Computed values

| Compound | Space group | Case | Theory | Remark | Calculated energy gap [eV] | experimental value |
|---|---|---|---|---|---|---|
| LaCuOS | P4/nmm, tetragonal | - | SCAN | - | 1.93 | band gap = 3.1 eV (ZrCuSiAs type) |
| thenardite (Na2SO4) | - | - | BLYP | - | 4.87 | - |
| HgCdSBr | Cmmm | on the r2SCAN+rVV10 structure | HISS | - | 0.00 | HgCdSBr (orthorhombic): band gap = 2.41 eV |
| Tl4Ta2S11 | P-1 | on the r2SCAN+rVV10 structure | HSE06 with spin-orbit coupling | - | 2.08 | - |
| sulvanite-type Cu3NbSe4 | - | at the r2SCAN geometry | DD-r2SCANH with spin-orbit coupling | - | 2.36 | band gap = 2.14 eV (powder, optical absorption) |
| Ag2In2GeSe6 | Cc | on the r2SCAN+rVV10 structure | DD-r2SCANH with spin-orbit coupling | - | 1.55 | band gap = 1.62 eV (100 K, optical absorption edge) |
| Tl2Cd2(SO4)3 | P213 | - | DFT-HSE06 | - | 6.03 | - |
| B1 RbCl | - | structure from r2SCAN with the rVV10 vdW correction | B3LYP | - | 6.62 | band gap = 8.5 eV (rock salt, mostly low-temperature values) |
| ferroelectric LiTaO3 | - | - | B3LYP | - | 5.62 | band gap = 4.71 eV (UV absorption edge) |
| FeBr2 | P-3m1, trigonal | structure optimized with r2SCAN+rVV10+U | G0W0@r2SCAN | by VASP | 1.91 | - |
| Bi12TiO20 | I23 | on the r2SCAN structure | G0W0@r2SCAN, plus r2SCAN's shift by spin-orbit coupling | - | 3.41 | band gap = 3.1 eV (sillenite, single crystal) |
| α-TeO2 | P41212 | - | DFT-HSE06 | - | 4.14 | band gap = 3.58 eV (powder, 295 K, diffuse reflectance) |
| BiO(IO3) | Pca2_1, orthorhombic | - | vdW-DF2 | - | 2.41 | optical gap = 3.27 eV (indirect, hydrothermal photocatalyst powder, UV-vis diffuse reflectance Tauc) |
| hexagonal CuS | - | - | optB86b-vdW | - | 0.00 | - |
| CaZnOS | P63mc | on the r2SCAN structure | B3LYP | - | 4.41 | band gap = 4.27 eV (powder, diffuse reflectance) |
| yttrium iron garnet (Y3Fe5O12) | - | using the r2SCAN+U-optimized structure | DFT-HSE06 | - | 3.24 | band gap = 3.0 eV |
| Mn3Ta2O8 | I4_1/a, tetragonal | - | r2SCAN, corrected for spin-orbit coupling | - | 2.24 | - |
| Y2C electride | R-3m, rhombohedral | - | RPBE | - | 0.00 | band gap = 0 eV (metallic, no gap) |
| pyromorphite (Pb5(PO4)3Cl) | - | - | r2SCANh | - | 4.54 | - |
| α-MnS | Fm-3m | on the r2SCAN structure | LC-ωPBE | - | 7.74 | - |
| rocksalt CaTe | - | - | PBE+D3 | - | 1.43 | optical gap = 4.1 eV |
| cubic VO | - | - | HSE06+D3 | - | 3.29 | - |
| Fe2(SeO3)3 | P6_3/m, hexagonal | - | LAK | - | 2.31 | - |
| orthorhombic LaScO3 | - | at the r2SCAN geometry | r2SCAN0 | - | 7.00 | band gap = 6.0 eV (onset of optical conductivity) |
| Pb5S2I6 | C2/m, monoclinic | - | DFT-HSE06 | - | 2.55 | band gap = 1.73 eV (diffuse reflectance) |
| La10OSe14 | I4_1/acd, tetragonal | - | PBE0 | - | 2.97 | - |
| Ba6Al4(B6O13)(B6O14)(BO3)2 | P-1, triclinic | - | vdW-DF-cx | - | 4.72 | - |
| CuCd(SeO3)2 | P2_1/c, monoclinic | - | DFT-HSE06 | - | 4.00 | - |
| cubic perovskite CsCaCl3 | Pm-3m | on the r2SCAN+rVV10 structure | G0W0@r2SCAN, plus r2SCAN's shift by spin-orbit coupling | - | 8.52 | - |
| AgIO3 | Pca21 | - | HSE06, corrected for spin-orbit coupling | - | 4.02 | band gap = 3.4 eV (approximate value) |
| CdMoTeO6 | P-42_1m, tetragonal | - | rev-vdW-DF2 | - | 3.01 | band gap = 3.59 eV (tetragonal) |
| wurtzite CuH | - | - | HSE06+D3 | - | 1.55 | - |